Calculated properties

[GGA-PBEsol] NbTa3Ru2 [Amm2]: transverse speed of sound in a polycrystal = 2.499 km/s, elastic Debye temperature = 330.7 K
[GGA-PBEsol] RuMo3 [#10], at the lattice parameters of Mo3Ag: theoretical band gap = 0.00 eV [lab value: unstrained RuMo3 (phase not stated): band gap = 0 eV (a metal, no gap)]
[PET-MAD-S 1.6 (machine-learned potential)] BeKP [#187]: energy of formation = -0.57 eV per atom
[HISS] Cu2AuPd [#160]: density of states within about 0.2 eV of the Fermi level = 0.249 states/eV per atom, mean Fermi velocity = 11.34 10⁵ m/s
[r²SCAN] AlIrTiMg [#216]: volume = 15.0 Å³ per atom
[GGA-PBEsol] Cu2NiMo [#99]: mean Fermi velocity = 3.625 10⁵ m/s, shear modulus (Hill average) = 86.84 GPa, Young's modulus (Hill average) = 228.7 GPa, elastic constant C11 = 352.3 GPa, elastic constant C12 = 120.6 GPa, elastic constant C13 = 168.2 GPa
[r²SCAN] LuCuS2 [P3m1]: theoretical band gap = 1.62 eV
[HSE] FeMnO3 [#146]: volume = 10.1 Å³ per atom
[HSE12] GaTiSi [#63]: volume = 14.8 Å³ per atom
[rMS-RPBEl] TiSi5Mo2Ru4 [#139]: volume = 13.2 Å³ per atom
[rVV10] SbAsTe3 [#8] (remark: without LO-TO splitting): top optical phonon = 168 cm⁻¹
[PET-MAD-S 1.6 (machine-learned potential)] MoCu2 [R-3m]: elastic constant C11 = 208.2 GPa, elastic constant C12 = 212.8 GPa, elastic constant C13 = 87.48 GPa, elastic constant C33 = 281.6 GPa, elastic constant C44 = 37.12 GPa
[LC-ωPBE] TiSe2 [Fd-3m]: theoretical band gap = 3.69 eV [lab value: TiSe2 (1T, normal state (1x1x1), P-3m1): band gap = 0.08 eV (300 K, ARPES)]
[LDA] GaAgSc [#187], ε_[1-100] = +1.5%, uniaxial: density of states within about 0.2 eV of the Fermi level = 0.716 states/eV per atom, mean Fermi velocity = 4.327 10⁵ m/s, energy relative to the unstrained cell = 2.060 meV/atom, uniaxial stress, positive in tension = 2.473 GPa
[PET-OMat-S (machine-learned potential)] Ti4Ag [#139], shear strain of +3% between the [100] and [001] directions (remark: without LO-TO splitting): top optical phonon = 251 cm⁻¹
[r²SCAN] AlInMgO4 [#160]: energy of formation = -2.72 eV per atom